Computed values

DFT-HSE06 gives CdZnGe4O10 in Amm2 (-2.4% biaxial strain in the (001) plane, other dimensions held) a theoretical energy band gap of 3.14 eV.
WC predicts that Nb2HfPb3O9 in Cmmm, no. 65 (ε_biax = +1% in the (001) plane) has an atomic volume of 13.7 Å³/atom.
PET-OMat-S (machine-learned potential) predicts that a 2D slab of TiS2 has an average in-plane Young's modulus of the sheet of 68.31 N/m.
Measurements on unstrained AlSb (F-43m) find a smallest direct gap of 2.3 eV (300 K). GW (G0W0 from PBE) predicts that AlSb in F-43m, no. 216 (-2.4% [110] uniaxial strain) has a theoretical direct gap Eg,dir of 2.240 eV.
DFT-PBEsol gives NaMgF3 in Pm-3m (remark: without LO-TO splitting) an ω_max(Γ) of 539 cm-1.
MACE-MPA-0 (machine-learned potential) gives Li2TaNbO6 in Fm-3m (at 5 GPa) an atomic volume of 12.3 Å³/atom.
Measurements on Pb0.50Sn0.50Te (alloy, NaCl structure, Fm-3m) find a Debye temperature of 181.7 K (from elastic constants, from room-temperature elastic constants). DFT-PBE predicts that SnPbTe2 in R-3m, no. 166 has a C33 of 60.30 GPa, a C44 of 40.16 GPa, a ν_VRH of 0.231, a polycrystalline longitudinal sound velocity of 3.240 km/s, an isotropic aggregate VS of 1.916 km/s and a Debye temperature ΘD from the average sound velocity of 194.7 K.
PW91 predicts that Ba2SrTi3O9 in P4mm has a ΔEf of -3.32 eV/atom.
DFT (LDA) predicts that NiMn in R-3m (-1.5% biaxial strain in the (0001) plane) has a strain along the (0001) plane normal of 0.820 %.
PBE+D3(BJ) predicts that GaTaSe4 in P2/m (-1.5% uniaxial strain along [001]) has a N(E) within ~0.2 eV of EF of 0.299 states/eV per atom, a strain energy per atom of 1.391 meV atom⁻¹ and a σ_uniaxial (tensile > 0) of -1.234 GPa.
EAM (force field) gives FePd2Co in P2/m, no. 10 a min. optical phonon freq. at Γ (imag. as negative) of 83.50 cm-1.
TPSS gives Ti2ZrPb3O9 in Cm, no. 8 (ε_biax = +1% in the (001) plane) a theoretical direct gap Eg,dir of 2.621 eV.
DFT-PBEsol predicts that ordered W0.5Mo0.5O3 in P4/nmm, no. 129 (ε_biax = +1.5% in the (001) plane) has an atomic volume of 14.2 Å³/atom.
DFT-PBEsol predicts that Ru3YSi2 in P6/mmm, no. 191 (ε_biax = +1.5% in the (10-10) plane) has a unit cell dimension c of 3.677 Å, a ρ of 7.770 g/cm3, a nearest-neighbor distance averaged over all atoms of 2.538 Å, a minimum first-shell distance around Si of 2.416 Å, a longest Si bond length in the first coordination shell of 2.432 Å and a strain along the (10-10) plane normal of -1.367 %.
PBE+D3 gives ordered Mg0.5Zn0.5F2 in I41/amd, no. 141 (pressure: 5 GPa) a theoretical energy band gap of 4.84 eV.
optB86b-vdW gives ordered VS0.5Se1.5 in P3m1, no. 156 (ε_biax = -2% in the (0001) plane) a N(E) within ~0.2 eV of EF of 0.537 states/eV per atom, a spin polarization around the Fermi energy of -10.86 % and a largest local magnetic moment (spin contribution) of 0.720 μ_B.
DFT-PBE gives Sn3As4 in P-43m, no. 215 a C44 of 25.59 GPa, a ν_VRH of 0.258, a polycrystalline longitudinal sound velocity of 3.399 km/s, an isotropic aggregate VS of 1.940 km/s and a Debye temperature ΘD from the average sound velocity of 209.3 K.
Experiment gives Cd0.25Zn0.75O (alloy, P63mc) a band gap of 2.46 eV (film, near-band-edge luminescence). HSE06@PBE predicts that ordered Cd0.25Zn0.75O in Cm, no. 8 (+1% [100] uniaxial strain) has a theoretical direct gap Eg,dir of 1.861 eV.
PET-OMat-S (machine-learned potential) predicts that ordered MnS0.5Te0.5 in R-3m, no. 166 (remark: not the ground state) has a ΔEf of -0.27 eV/atom.
DFT-PBE predicts that ordered Zr0.5Hf0.5N in P-6m2, no. 187 has a C33 of 528.7 GPa, a C44 of 112.0 GPa, an unscreened plasma energy averaged over polarisation directions of 4.868 eV, an ab-plane unscreened plasma frequency of 3.445 eV, a c-axis Drude plasma frequency of 6.882 eV and a bulk resistivity × MFP, directional mean of 13.65 10⁻¹⁶ Ω m².
DFT-PBE gives ordered ZnSe0.2Te0.8 in I-4, no. 82 an atomic volume of 29.3 Å³/atom.
DFT (LDA) gives ordered Ba0.5Sr0.5WO3 in P4/mmm, no. 123 (remark: doubtful: it includes the strain energy of another functional's geometry) a ΔEf of -2.99 eV/atom.
PET-OMat-S (machine-learned potential) gives Ti3SiSe8 in C2/m (-2.4% biaxial strain in the (100) plane, other dimensions held) a strain energy per atom of 12.48 meV atom⁻¹ and an average in-plane stress (σxx + σyy)/2 (tensile > 0) of -3.976 GPa.
rev-vdW-DF2 predicts that Pb4Sn4C5Ge3 in P3m1, no. 156 has a N(E) within ~0.4 eV of EF of 0.310 states/eV per atom.
DFT-r2SCAN gives VCoCu2F7 in Imma, no. 74 a largest local magnetic moment (spin contribution) of 2.770 μ_B.
PBE+D3(BJ) gives GeSSe in P3m1, no. 156 a ΔEf of -0.23 eV/atom.
PBE+D3(BJ) predicts that ZrCl4 in P2/c, no. 13 (-2.4% [100] uniaxial strain) has a min. optical phonon freq. at Γ (imag. as negative) of 49.57 cm-1, an average electronic part of the relative permittivity of 3.401 and a static refractive index n(0) averaged over directions of 1.844.
LDA (VWN) predicts that Nb2CAs MAX phase ((0001) in-plane biaxial strain of +1.5%, no out-of-plane cell relaxation) has a N(E) within ~0.2 eV of EF of 0.350 states/eV per atom.
optB88-vdW predicts that WMoAgAl5 in P4/mmm has a theoretical energy band gap of 0.00 eV.
As measured, BiNaS2 (alloy, Fm-3m) has a band gap of 1.4 eV (nanostructure, optical absorption). DFT-PBEsol predicts that BiNaS2 in R-3m, no. 166 (ε_biax = +1.6% in the (0001) plane) has a theoretical direct gap Eg,dir of 1.450 eV.
DFT-PBEsol gives tetragonal InLiO2 (ε_biax = +2.4% in the (001) plane) a min. optical phonon freq. at Γ (imag. as negative) of 137.3 cm-1, an average electronic part of the relative permittivity of 4.529, a static refractive index n(0) averaged over directions of 2.128 and a birefringence Δn (ne − no) of -0.034.
DFT-PBEsol gives CuCo2Ru in Imm2, no. 44 (-4.5% axial strain along [010] at fixed cross-section) a total magnetic moment per atom of 0.62 μ_B/atom.